Simulation summary

H2Li2P2Zn3 in Pmm2 by DFT-r2SCAN => volume 18.5 Å³ per atom
Bi2CaSe3Te in R3m by r2SCAN+rVV10 => volume 29.7 Å³ per atom
ReV in Pm-3m by DFT-r2SCAN => volume 13.8 Å³ per atom
GeO5SnSr in Pbam by DFT-r2SCAN => volume 12.8 Å³ per atom
Hf3Pd4Ge in Im-3m by r2SCAN-L => volume 17.8 Å³ per atom
FRe3Se4 in C2/m by r2SCAN+rVV10 => volume 22.9 Å³ per atom
Br3HMn4Te2 in P2_1 by r2SCAN+rVV10 => volume 26.1 Å³ per atom
NaMnO2 (sodium manganese dioxide) in C2/c by DFT-r2SCAN => volume 10.5 Å³ per atom [observed: NaMnO2 (C2/m): volume 10.70 Å³/atom (diffraction)]
Ag4Te4W in P-1 by r2SCAN+rVV10 => volume 23.9 Å³ per atom
Er2Ga3N5 in Pca2_1, NSP calculation by DFT-r2SCAN => volume 13.0 Å³ per atom
AuCa4Sb3 in Cc by r2SCAN+rVV10 => volume 28.5 Å³ per atom
Bi2OTa2 in Cmmm by r2SCAN+rVV10 => volume 25.4 Å³ per atom